{"compound": "CoPd2Au2Cu", "space_group": "Pm", "method": "PET-OMat-S (machine-learned potential)", "lowest optical phonon at the zone centre (negative if imaginary) [cm⁻¹]": 63.26}
{"compound": "cubic tungsten trioxide", "method": "DFT-r2SCAN", "remark": "doubtful: it includes the strain energy of another functional's geometry", "energy relative to the P4/nmm structure [meV/atom]": 35.34}
{"compound": "orthorhombic Cd3HgS2Se2", "space_group": "Pmm2, #25", "system": "biaxial ε∥ = +1.5%, (100) plane", "method": "B3LYP", "calculated band gap [eV]": 1.4}
{"compound": "monoclinic Si2GeO6", "space_group": "C2, #5", "system": "under uniaxial strain of +1% in the [010] direction", "method": "SevenNet-0 (machine-learned potential)", "volume [Å³ per atom]": 14}
{"compound": "monoclinic Co3Ni4Ag", "space_group": "P2/m, #10", "method": "SevenNet-0 (machine-learned potential)", "energy of formation [eV per atom]": 0.2}
{"compound": "osbornite (titanium nitride)", "method": "DFT-r2SCAN", "volume [Å³ per atom]": 10, "expt.": "volume = 9.51 Å³/atom (diffraction)"}
{"compound": "trigonal In3AlN4", "space_group": "P3m1, #156", "method": "GW (G0W0@PBE)", "calculated band gap [eV]": 0.7}
{"compound": "Li2NbBiO6", "space_group": "R3", "system": "+2.4% biaxial strain in the (0001) plane", "method": "DFT-PBE", "volume [Å³ per atom]": 13}
{"compound": "tetragonal TaAl", "space_group": "P4/mmm, #123", "method": "PET-OMat-S (machine-learned potential)", "lowest optical phonon at the zone centre (negative if imaginary) [cm⁻¹]": 213.8}
{"compound": "hexagonal MoVS4", "space_group": "P-6m2, #187", "system": "biaxial ε∥ = -0.5%, (0001) plane", "method": "DFT-r2SCAN", "net moment [μB per atom]": 0.2}
{"compound": "hexagonal Bi2InGaO6", "space_group": "P-6m2, #187", "method": "HSE06@PBE", "calculated band gap [eV]": 2.3}
{"compound": "orthorhombic YSc2InN4", "space_group": "Pmm2, #25", "method": "rSCAN", "hole mass (harmonic mean over directions) [m_e]": 0.513}
{"compound": "monoclinic Ge9Si7", "space_group": "Pm, #6", "method": "DFT-PBEsol", "lattice constant a [Å]": 6.803, "lattice constant b [Å]": 3.937, "lattice constant c [Å]": 12.90, "density [g/cm³]": 4.086, "mean distance to the nearest neighbour [Å]": 2.390, "β of the conventional cell [°]": 90.02}
{"compound": "orthorhombic B3NP2", "space_group": "Imm2, #44", "method": "DFT-PBEsol", "hole mass (harmonic mean over directions) [m_e]": 0.282, "shear modulus (Hill average) [GPa]": 190.1, "Young's modulus (Hill average) [GPa]": 436.9, "Poisson's ratio (Hill average)": 0.149, "Vickers hardness (empirical estimate) [GPa]": 28.70}
{"compound": "ZrSnO4", "space_group": "Cmmm", "system": "on the lattice of GeSnO4", "method": "DFT-PBE", "remark": "without LO-TO splitting", "top optical phonon [cm⁻¹]": 898}
{"compound": "trigonal WSiC2", "space_group": "P3m1, #156", "method": "DFT-PBEsol", "density of states within about 0.4 eV of the Fermi level [states/eV per atom]": 0.329}